Calculated properties

Within r2SCAN, cesium hydride (CsH) (space group #63) is found to have a calculated energy gap of 2.93 eV. Experimentally, CsH (Fm-3m) has a band gap of 4.4 eV (at zero pressure).
half-Heusler MgPtSb (space group F-43m) was studied in PBEsol, where its calculated energy gap equals 0.00 eV.
Within HSE06, Al2TeO6 (space group P42/mnm) is found to have a calculated energy gap of 4.29 eV.
Ba2SrAsN (space group Ama2) was studied in HSE06, where its calculated energy gap equals 1.60 eV.
Within DD-r2SCANH with spin-orbit coupling, LiLuMgN2 (space group P3m1) is found to have a calculated energy gap of 2.54 eV.
Within r2SCAN, cubic perovskite cesium calcium fluoride is found to have a calculated energy gap of 8.05 eV.
BaHgCl2F (space group I4/mmm, #139) was studied in r2SCAN+rVV10, where its calculated energy gap equals 1.68 eV.
Within r2SCAN, CaMgPd2 (space group Fm-3m) is found to have a calculated energy gap of 0.00 eV.
In2SiF6 (space group Fm-3m) was studied in G0W0 with spin-orbit coupling, where its calculated energy gap equals 6.53 eV.
LaSb2Te (space group Cmcm) was studied in r2SCAN+rVV10, where its calculated energy gap equals 0.00 eV.
HfZr<sub>2</sub>N<sub>4</sub> (space group #166) was studied in HSE06, where its calculated energy gap equals 2.01 eV.
IrIBr<sub>2</sub> (space group #12) was studied in HSE06, where its calculated energy gap equals 2.30 eV.
Within HSE06, InC<sub>2</sub>N<sub>3</sub> (space group #2) is found to have a calculated energy gap of 2.58 eV.
CsGaS<sub>3</sub> (space group #9) was studied in HSE06, where its calculated energy gap equals 3.63 eV. Experiment gives CsGaS3 (P21/c) a band gap of 2.78 eV (powder, optical absorption edge).
Within r2SCAN+rVV10, ThRuBi (space group F-43m) is found to have a calculated energy gap of 0.00 eV.
Within HSE06, gallium orthoarsenate (GaAsO<sub>4</sub>) (space group #20) is found to have a calculated energy gap of 5.41 eV.
Within DD-r2SCANH with spin-orbit coupling, indium(III) sulfide (In<sub>2</sub>S<sub>3</sub>) (space group #109) is found to have a calculated energy gap of 3.69 eV. Experiment gives In2S3 (I41/amd) a band gap of 1.96 eV.
Within r2SCAN, TmHg<sub>6</sub>Tl (space group #187) (remark: 4f levels left out) is found to have a calculated energy gap of 0.00 eV.
NaCa<sub>2</sub>AlSi<sub>2</sub> (space group #72) was studied in r2SCAN+rVV10, where its calculated energy gap equals 0.00 eV.
Li<sub>2</sub>BaSnS<sub>4</sub> (space group #121) was studied in HSE06, where its calculated energy gap equals 3.58 eV. In the lab, Li2BaSnS4 (I-42m) shows a band gap of 3.07 eV (powder).
Within HSE06, gamma-silicon nitride is found to have a calculated energy gap of 4.79 eV. As measured, it has a band gap of 5.05 eV (γ, spinel, direct).
TlNbOF<sub>4</sub> (space group #40) was studied in HSE06, where its calculated energy gap equals 4.10 eV.
Pb3InPSe3 (space group R3m, #160) was studied in HSE06, where its calculated energy gap equals 0.84 eV.
Within DD-r2SCANH with spin-orbit coupling, TiWO2(PO4)2 (space group Pc) is found to have a calculated energy gap of 5.04 eV.
Within DD-r2SCANH with spin-orbit coupling, RaPb<sub>2</sub>Cl<sub>6</sub> (space group #164) is found to have a calculated energy gap of 5.01 eV.
LiCuCO<sub>3</sub> (space group #63) was studied in HSE06, where its calculated energy gap equals 2.71 eV.
CoTeSeCl<sub>2</sub> (space group #8) was studied in r2SCAN+rVV10, where its calculated energy gap equals 0.18 eV.
Within HSE06, wurtzite aluminum antimonide is found to have a calculated energy gap of 1.64 eV. In experiments on AlSb (F-43m), the band gap is 1.63 eV (300 K).
Within PBEsol, YPt<sub>2</sub>In (space group #225) is found to have a calculated energy gap of 0.00 eV.
1T-zirconium(IV) sulfide was studied in HSE06, where its calculated energy gap equals 1.67 eV. Experiment gives it a band gap of 1.68 eV (1T).
KBaNbO<sub>4</sub> (space group #33) was studied in DD-r2SCANH with spin-orbit coupling, where its calculated energy gap equals 7.44 eV.
CaZn<sub>4</sub>O<sub>5</sub> (space group #8) was studied in r2SCAN, where its calculated energy gap equals 1.68 eV.